Simulation summary

cristobalite-type AlPO₄ in I4̄ (biaxial ε∥ = -2%, (001) plane) was studied in B1WC, where its computed smallest direct gap equals 7.598 eV, its energy relative to the unstrained cell equals 1.994 meV/atom and its mean in-plane stress, positive in tension equals -0.678 GPa. Within HSE, RbScSbH in P3m1 is found to have a computed smallest direct gap of 2.477 eV. Within r2SCAN0, Pb2Sn2Se2TeS in Cm (-0.8% uniaxial strain along [010]) is found to have a computed smallest direct gap of 1.480 eV, an energy relative to the unstrained cell of 0.281 meV/atom and a uniaxial stress, positive in tension of -0.343 GPa. Within r²SCAN, GaAl3N2P2 in P3m1 (+4.5% biaxial strain in the (0001) plane) (remark: doubtful: the gap is so narrow that the bands may be crossed or inverted) is found to have a computed smallest direct gap of 0.023 eV. Within HSEsol, gamma-InSe in R3m is found to have a computed smallest direct gap of 1.021 eV. Measurements on it find a smallest direct gap of 1.35 eV (rhombohedral). Within HSE06+D3, 2H-WSe₂ (under +6.75% shear between [11̄00] and [112̄0]) is found to have a computed smallest direct gap of 2.017 eV, an energy relative to the unstrained cell of 24.82 meV/atom and a shear stress of 5.788 GPa. Measurements on unstrained WSe2 (P63/mmc) find a smallest direct gap of 1.62 eV (spectroscopic ellipsometry). Ba₂AlNbO₆ in Fm3̄m was studied in HSE, where its computed smallest direct gap equals 4.620 eV. Hf3GeO8 in I-42m was studied in SCAN0, where its computed smallest direct gap equals 7.575 eV. Within r2SCAN+rVV10, ScNbO₄ in Cmc2₁ is found to have a computed smallest direct gap of 3.663 eV. In the lab, ScNbO4 (monoclinic wolframite-type, P2/c) shows a band gap of 4.8 eV (powder, UV-vis diffuse reflectance). La₂AgP₂O in C2/m was studied in HSE03, where its computed smallest direct gap equals 0.510 eV. HfSi₃C₄ in Amm2 was studied in LC-ωPBE, where its computed smallest direct gap equals 7.360 eV. Within PBE0, GeSi₃ in R3m (biaxial ε∥ = +1.6%, (0001) plane) is found to have a computed smallest direct gap of 2.076 eV. Cu2InGaS4 in I-4 was studied in GAM, where its computed smallest direct gap equals 0.735 eV. Within SCAN0, AlBP2 in P3m1 (-1% uniaxial strain along [11-20]) is found to have a computed smallest direct gap of 3.011 eV. Cs₄Br₃I in Cmmm (at the lattice parameters of Fr₄Br₃I) was studied in LC-ωPBE, where its computed smallest direct gap equals 9.823 eV. Within vdW-DF3-opt2, CaCuTeF in P4/nmm (biaxial ε∥ = -0.75%, (001) plane) is found to have a computed smallest direct gap of 1.775 eV. Cd₂Sn₃O₈ in C2/m (at 4.5 gigapascals) was studied in HSE, where its computed smallest direct gap equals 3.125 eV. anti-Ruddlesden–Popper Ca₄Bi₂O was studied in HSEsol, where its computed smallest direct gap equals 1.768 eV. Ag₂Ga₂SeSTe₂ in C2 (biaxial ε∥ = +1%, (001) plane) was studied in evGW0@r2SCAN, where its computed smallest direct gap equals 1.374 eV. InAl₅As₆ in C222 was studied in r2SCAN+SOC, where its computed smallest direct gap equals 1.766 eV. Within HSE, SiGeO₄ in I4₁md is found to have a computed smallest direct gap of 5.290 eV. Within DD-r2SCANH+SOC, Li₃Tl₂Br₅ in C2/m (biaxial ε∥ = +0.5%, (001) plane) is found to have a computed smallest direct gap of 5.047 eV. Within PBEsol+D3(BJ), BS in P3̄m1 is found to have a computed smallest direct gap of 2.932 eV. Li₂GeSe₃ in Imm2 was studied in rev-vdW-DF2, where its computed smallest direct gap equals 0.614 eV. Ra₂ZnSeO₆ in Fm3̄m was studied in HSE, where its computed smallest direct gap equals 1.086 eV. Within HSE, MgInAlTe4 in I-4 is found to have a computed smallest direct gap of 2.387 eV. Te₂As₂S in R3̄m was studied in ωB97X, where its computed smallest direct gap equals 5.242 eV. B₄P₂BiSb in P4̄m2 was studied in HSE, where its computed smallest direct gap equals 0.993 eV. Within HSE, CaMgSF₂ in P4mm (at the lattice parameters of SrMgSF₂) is found to have a computed smallest direct gap of 4.370 eV. Ca₃SnS₄ in P4/mmm (at 6 gigapascals) was studied in B1WC, where its computed smallest direct gap equals 0.655 eV. Within HSE, RbP₃ in I4/mcm is found to have a computed smallest direct gap of 1.962 eV. wurtzite ZnS in P6₃mc (under +6.75% shear between [0001] and [112̄0]) was studied in r²SCAN, where its computed smallest direct gap equals 2.659 eV. Measurements on unstrained ZnS (2H, P63mc) find a band gap of 3.91 eV (2 K, gap at Gamma).